First-principles data

PbAg2Si (space group No. 194)
functional: revPBE
volume per atom: 23.5 Å³ per atom

CuAgO (space group No. 67), -1% uniaxial strain along [001]
functional: DFT-PBEsol
volume per atom: 14.6 Å³ per atom

MgCu2-type Zn2Zr, at 2.5 GPa
functional: MACE-MPA-0 (machine-learned potential)
volume per atom: 16.3 Å³ per atom
measured: Zn2Zr (Fd-3m) at ambient pressure: volume = 16.86 Å³/atom (diffraction)

ordered GeS0.5Se0.5 (space group No. 166), at 0.5 GPa
functional: DFT-r2SCAN
volume per atom: 20.6 Å³ per atom

PdMoS4 (space group Imma)
functional: r2SCAN+rVV10
volume per atom: 19.4 Å³ per atom

B2 ZrRu
functional: SCAN
volume per atom: 17.2 Å³ per atom
measured: volume = 17.21 Å³/atom (diffraction)

BaCu (space group P63/mmc)
functional: DFT-PBE
volume per atom: 36.4 Å³ per atom

tetragonal ZrO2, -1.5% uniaxial strain along [001]
functional: rigid-ion Morse (force field)
remark: doubtful: this method may have relaxed the cell to another structure than the given one
volume per atom: 10.9 Å³ per atom
measured: unstrained ZrO2 (P42/nmc): volume = 11.13 Å³/atom (diffraction)

2H-AlCuO2, at 15 GPa
functional: PBE+D3
volume per atom: 9.3 Å³ per atom
measured: AlCuO2 (P63/mmc) at ambient pressure: volume = 9.99 Å³/atom (diffraction)

beta-GaN, at 4.5 GPa
functional: MACE-MPA-0 (machine-learned potential)
volume per atom: 11.4 Å³ per atom
measured: GaN (P63mc) at ambient pressure: volume = 11.52 Å³/atom (diffraction)

GaLiO2 (space group No. 92)
functional: DFT-PBEsol
volume per atom: 11.2 Å³ per atom
measured: GaLiO2 (Pna21): volume = 10.75 Å³/atom (diffraction)

ordered Sn0.25Ge0.75O2 (space group No. 47)
functional: PET-MAD-S 1.6 (machine-learned potential)
volume per atom: 10.0 Å³ per atom

rutile HfO2 (space group No. 136), +1.2% uniaxial strain along [100]
functional: PET-OMAD-S+D3(BJ) (machine-learned potential)
volume per atom: 12.2 Å³ per atom
measured: unstrained HfO2 (P21/c): volume = 11.53 Å³/atom (diffraction)

WP (space group No. 225)
functional: DFT-PBE
volume per atom: 15.3 Å³ per atom
measured: WP (Pnma): volume = 14.39 Å³/atom (diffraction)

SbNbTe4 (space group No. 74)
functional: PET-OMAD-S (machine-learned potential)
volume per atom: 30.7 Å³ per atom

Al2Cr3Ta5C6 (space group No. 156), +3% biaxial strain in the (0001) plane
functional: DFT-PBE
volume per atom: 12.4 Å³ per atom

FeLaO3 (space group No. 167), started as R3c
functional: MACE-MPA-0 (machine-learned potential)
volume per atom: 12.6 Å³ per atom
measured: FeLaO3 (Pnma): volume = 12.10 Å³/atom (50 K, diffraction)

WTiO5 (space group No. 38)
functional: DFT (LDA)
volume per atom: 12.6 Å³ per atom

rhombohedral SnCdO3, at 3 GPa
functional: DFT-PBE
volume per atom: 13.3 Å³ per atom

MoTiCN (space group No. 156)
functional: PET-MAD-S 1.6 (machine-learned potential)
volume per atom: 10.3 Å³ per atom

ordered Ga0.5Al0.5Sb (space group No. 26)
functional: DFT-PBEsol
volume per atom: 28.9 Å³ per atom

pilsenite (Bi4Te3) (space group No. 166), +3% biaxial strain in the (0001) plane
functional: DFT-PBE
volume per atom: 36.8 Å³ per atom
measured: unstrained Bi4Te3 (R-3m): volume = 34.22 Å³/atom (diffraction)

NiAg2Co (space group No. 25), at 12 GPa
functional: EAM (force field)
volume per atom: 13.3 Å³ per atom

Sn3GeO8 (space group C2/m), -4.5% uniaxial strain along [100]
functional: DFT-PBE
volume per atom: 11.7 Å³ per atom